Simulation summary

## PtNiFe₂Sr₄O₁₂ [I4/mmm]
PBE+U results
computed band gap: 0.00 eV

## Ga₄Te₂SeS [P3m1]
HSE06@PBE results
computed band gap: 0.62 eV

## Ag2In5 [C2/m], (100) surface, 5.0 Å film
DFT (r2SCAN) results
computed band gap: 0.00 eV

## Ge₂STe [Cm], (010) face, 8.0 Å thick layer
PBE0@PBE results
computed band gap: 1.79 eV

## Cd₃SeS₂ [Imm2]
DFT (PBEsol) results
computed band gap: 0.77 eV

## chalcopyrite ZnSiP₂ [I-42d], (110) face, 5.7 Å thick layer
HSE06@PBE results
computed band gap: 0.93 eV
experimental value: bulk ZnSiP2 (I-42d): band gap = 2.07 eV (experimental pseudodirect gap quoted from Landolt-Börnstein)

## Mo₂SSe₃ [P2/m], freestanding sheet, 2 layers thick
HSE06@PBE results
computed band gap: 1.68 eV

## ZnCdMg₂S₄ [R-3m]
DFT (PBEsol) results
computed band gap: 1.23 eV